Simulation summary

With r²SCAN, we obtain for SnGe in Imm2 (+3.38% shear strain between [010] and [100]) (remark: without LO-TO splitting) a maximum zone-center phonon frequency (no LO-TO splitting) of 250 cm-1.

Calculations on ordered GeS₀.₅Se₀.₅Te in #156 with rVV10 (remark: without LO-TO splitting) yield a maximum zone-center phonon frequency (no LO-TO splitting) of 313 cm-1.

Calculations on GaZn₂Mo in #123 with HSE06 (remark: without LO-TO splitting) yield a maximum zone-center phonon frequency (no LO-TO splitting) of 243 cm-1.

With rVV10, we obtain for Zr2SSeTe2 in P3m1 (-1% biaxial strain in the (0001) plane) (remark: without LO-TO splitting) a maximum zone-center phonon frequency (no LO-TO splitting) of 282 cm-1.

With CHGNet 0.3.0+D3(BJ) (machine-learned potential), we obtain for RuNO₂F₆ in #65 (under 6 GPa) (remark: without LO-TO splitting) a maximum zone-center phonon frequency (no LO-TO splitting) of 2448 cm-1.

With PBEsol, we obtain for Y₃MgO in #221 (in the MgSc₃O lattice) (remark: without LO-TO splitting) a maximum zone-center phonon frequency (no LO-TO splitting) of 567 cm-1.

Calculations on TaNO in #12 (biaxial ε∥ = -2.4%, (001) plane) with r2SCAN+D3(BJ) (remark: without LO-TO splitting) yield a maximum zone-center phonon frequency (no LO-TO splitting) of 1026 cm-1. In experiments on unstrained TaNO (P21/c), the highest zone-centre phonon is 835 cm⁻¹ (powder, Raman at ambient conditions).

Calculations on In3AlNSb3 in Amm2 with r²SCAN (remark: without LO-TO splitting) yield a maximum zone-center phonon frequency (no LO-TO splitting) of 447 cm-1.

With r2SCAN+D3(BJ), we obtain for CsRbK2OI2 in I4mm (remark: without LO-TO splitting) a maximum zone-center phonon frequency (no LO-TO splitting) of 271 cm-1.

Calculations on BiTi₂ in #139 (biaxial ε∥ = +3%, (100) plane) with r²SCAN (remark: without LO-TO splitting) yield a maximum zone-center phonon frequency (no LO-TO splitting) of 276 cm-1.

With r²SCAN, we obtain for MgTi2O4 in Fd-3m (+2% uniaxial strain along [001], other dimensions held) (remark: without LO-TO splitting) a maximum zone-center phonon frequency (no LO-TO splitting) of 630 cm-1.

Calculations on chalcopyrite InAgSe₂ (-4.5% [110] uniaxial strain, lateral dimensions fixed) with PBEsol (remark: without LO-TO splitting) yield a maximum zone-center phonon frequency (no LO-TO splitting) of 218 cm-1. As measured, unstrained InAgSe2 (I-42d) has a highest zone-centre phonon of 219 cm⁻¹ (single crystal, polarised far-infrared reflectivity at room temperature).